Calculated properties

columbite TiO2, +1% axial strain along [001] at fixed cross-section | vdW-DF-C09 | calculated VBM–CBM gap: 2.59 eV [observed: TiO2 (Pbcn): band gap 3.18 eV (powder, nanostructure, valence-loss EELS and UV-VIS diffuse reflectance)]
Mg3F2Br4 (I4/mmm), (001) in-plane biaxial strain of -1.2% | DFT-PBEsol | calculated VBM–CBM gap: 3.36 eV
HfSe2, two-dimensional structure, biaxially strained in plane by +1.6% | DFT-PBEsol (remark: doubtful) | calculated VBM–CBM gap: 0.64 eV
ReVS4, two-dimensional structure, biaxially strained in plane by +1% | DFT-r2SCAN | calculated VBM–CBM gap: 0.99 eV